Compound  Space group  Case  measured  Functional  Remark  Result
Zn2Cd2HgSe5  P3m1  -  -  PBE+D3(BJ)  doubtful: it includes the strain energy of another functional's geometry  E_f -0.48 eV/atom
Mo2SeS3  -  sheet  -  PBE  -  unit cell dimension a 6.428 angstrom; cell parameter along the b axis 11.14 angstrom; mean nearest-neighbour (NN) spacing 2.432 angstrom; vertical height h between the lowest and highest atoms 3.461 angstrom; shortest bond length from Se to its first coordination sphere 2.543 angstrom; maximum distance from Se to its first-shell neighbors 2.545 angstrom
BiLi3S3  #161  -  -  PBEsol  -  atomic volume 19.3 Å³ per atom
Ge2Al2S5  -  ultrathin sheet  -  r2SCAN  doubtful: it includes the strain energy of another functional's geometry  E_f -0.69 eV/atom
Pb3La5  #193  -  -  r2SCAN  -  unit cell dimension a 9.584 angstrom; lattice parameter c 7.136 angstrom; theoretical density 7.700 g cm⁻³; mean nearest-neighbour (NN) spacing 3.329 angstrom; shortest bond length from La to its first coordination sphere 3.289 angstrom; maximum distance from La to its first-shell neighbors 4.255 angstrom
wurtzite ZnS  P63mc  started as wurtzite  band gap = 3.91 eV (2H, 2 K, gap at Gamma)  B3PW91  -  calculated minimum direct band gap 3.389 eV
ZnNi4Zr  #216  -  -  AM05  -  density of states within about 0.2 eV of the Fermi energy 0.611 states/eV per atom
ordered Ba0.5Sr0.25Ca0.25TiO3  #139  under biaxial strain of -3% in the (110) plane, other dimensions fixed  -  PBEsol  -  average in-plane stress (tensile positive) -15.21 GPa
NbZr2N3  #65  -  -  PBE  -  atomic volume 11.7 Å³ per atom
MnW  #221  -  -  PBE  not the ground state  density of states within about 0.2 eV of the Fermi energy 1.499 states/eV per atom; mean Fermi velocity ⟨vF⟩ 2.896 10⁵ m/s; spin polarization near EF 53.57 %; maximum atom-resolved spin moment 0.580 μ_B
ZrTiO4  P-4m2  -  -  PBEsol  doubtful  CBM effective mass 0.99 m₀
Au2GeO2  #15  -  -  PBE  -  lowest q = 0 optical phonon frequency ν_opt (minus sign if imaginary) 25.02 cm-1
strontium nitride chloride (Sr2NCl)  #166  -  -  HSE06@PBE  -  calculated E_gap 3.02 eV
sodium iron trifluoride (NaFeF3)  #63  +1% biaxial strain parallel to (010)  -  PBE  -  maximum distance from Na to its first-shell neighbors 2.623 angstrom
LiLaNb2O7  I-4m2  -  -  r2SCAN  -  CBM effective mass 0.54 m₀
SnCdF6  #148  +3% biaxial strain parallel to (0001)  unstrained SnCdF6 (R-3): volume = 15.06 Å³/atom (diffraction)  LDA  doubtful: it relaxed to a cell whose proportions differ from the given one's by over 8%  atomic volume 13.6 Å³ per atom